Simulation summary

ZrOSe (space group P-4m2) was studied in GGA-PBEsol, where its volumetric mass density equals 4.894 g/cc, its mean distance to the closest neighbouring atom equals 2.258 angstrom, its length of lattice vector a equals 3.688 angstrom, its lattice parameter c equals 9.289 angstrom and its mean distance between the selenium site and the 2 closest atoms equals 2.513 angstrom. Within GFN1-xTB (tight binding), monoclinic SnPb4Se3Te2 (space group Cm) is found to have a compression modulus of 96 GPa. orthorhombic aluminum thiophosphate (AlPS4) (space group I222) was studied in r²SCAN+D3(BJ), where its maximum distance from S to its first-shell neighbors equals 2.249 angstrom. zinc-blende aluminum nitride (at 3 GPa) was studied in GW (G0W0 from PBE), where its calculated E_g (direct) equals 5.566 eV. As measured, AlN (F-43m) has a smallest direct gap of 5.93 eV (film, spectroscopic ellipsometry).